Calculated properties

| formula | space group | case | functional | remark | result | experiment |
|---|---|---|---|---|---|---|
| orthorhombic NbTiN2 | Pmma | - | PET-OMat-S (machine-learned potential) | without LO-TO splitting | ω_max(Γ) 706 cm^-1 | - |
| tetragonal ordered Cs0.5Rb0.5LiTe | P4mm | - | SG4 | - | frequency of the lowest Γ-point optical mode (negative values denote imaginary frequencies) 53.37 cm^-1; mean electronic dielectric constant ε∞ 4.756; orientationally averaged refractive index in the long-wavelength limit 2.181; birefringence Δn (ne − no) -0.113 | - |
| tetragonal Sn2Ti | I4/mcm | - | r²SCAN | - | cell length a 6.900 Å; c-axis length 5.798 Å; density 6.865 g/cm³; average nearest-neighbor distance ⟨dNN⟩ 2.888 Å; average distance d_avg from Ti to the 10 nearest atoms 2.890 Å | - |
| orthorhombic CdBeO2 | Pmn21 | - | GGA-PBEsol | - | E_form -1.79 eV/atom | - |
| rhombohedral ordered Ga0.4Al0.6P0.4Sb0.6 | R3m | pressurized to 1.5 GPa | optB88-vdW | - | mean atomic volume 25.6 Å3/atom | - |
| tetragonal ordered Cs0.5Rb0.5MgBi | P4mm | - | GGA-PBEsol | - | theoretical Eg (direct) 0.513 eV | - |
| monoclinic Cd2SrK2S4 | C2/m | - | GGA-PBEsol | - | Debye temperature from elastic constants 206.2 K | - |
| trigonal Ti5MoC4Si2 | P3m1 | - | SevenNet-l3i5 (machine-learned potential) | - | C44 113.2 GPa; Hill-averaged Poisson ratio 0.287; polycrystalline longitudinal sound velocity 8.209 km/s; shear sound speed (polycrystalline) 4.489 km/s; Debye temperature from elastic constants 649.7 K | - |
| BaZrSe2 | P63/mmc | - | N12-SX | - | theoretical E_gap 0.00 eV | - |
| anticotunnite lithium oxide | - | - | GGA-PBEsol | - | mean atomic volume 7.6 Å3/atom | Li2O (Fm-3m): volume 8.18 Å³/atom (diffraction) |
| RuSn4P4 | P1 | - | Hartree-Fock | - | theoretical Eg (direct) 7.477 eV | - |
| rhombohedral LaHBrI | R3m | pressurized to 0.5 GPa | HSE06+D3 | without LO-TO splitting | ω_max(Γ) 972 cm^-1 | - |
| orthorhombic HgMg2STe2 | Imm2 | - | TASK | - | hole effective mass mh* harmonically averaged over directions 0.473 m_e | - |
| AgGa | R-3m | - | r²SCAN | - | mean atomic volume 17.0 Å3/atom | AgGa (Pm-3m): volume 15.94 Å³/atom (diffraction) |
| orthorhombic Mo3TaHf2 | Cmm2 | - | GGA-PBEsol | - | bulk resistivity at room temperature 24.8 μΩ·cm | - |
| rhombohedral Al3Sr2Ge | R-3m | - | MACE-MPA-0 (machine-learned potential) | - | frequency of the lowest Γ-point optical mode (negative values denote imaginary frequencies) 103.2 cm^-1 | - |